DFT results

1. Pb2STe [R-3m]: B3LYP computed minimum direct band gap 1.391 eV
2. GeSi7C8 [P3m1]: rVV10 computed minimum direct band gap 3.470 eV
3. HfO2 (hafnium oxide) [P4_2/nmc]: LDA computed minimum direct band gap 4.680 eV [experimental value: HfO2 (monoclinic, P21/c): smallest direct gap = 5.61 eV (powder, 300 K, diffuse reflectance)]
4. BiFeO3 [R3c], spins alternating (0001) planes: HSE computed minimum direct band gap 3.507 eV, largest on-site spin moment 3.912 μB [experimental value: BiFeO3 (rhombohedrally distorted perovskite, R3c): ordered moment = 4.11 μB (single crystal, for Fe)]
5. GeSi5N8 [Pm], +2.4% biaxial strain parallel to (010): HSE06@PBE computed minimum direct band gap 5.101 eV
6. anatase-type SnO2 [I41/amd]: GW (G₀W₀@PBE) computed minimum direct band gap 3.935 eV [experimental value: SnO2 (P42/mnm): band gap = 3.47 eV (298 K)]
7. α-cristobalite silica [P4_12_12], +2% biaxial strain parallel to (110): HSE computed minimum direct band gap 7.534 eV [experimental value: unstrained SiO2 (P42/mnm): optical gap = 8.75 eV (single crystal, 290 K, optical absorption threshold)]
8. Mo2S3Se [P3m1]: LAK computed minimum direct band gap 1.425 eV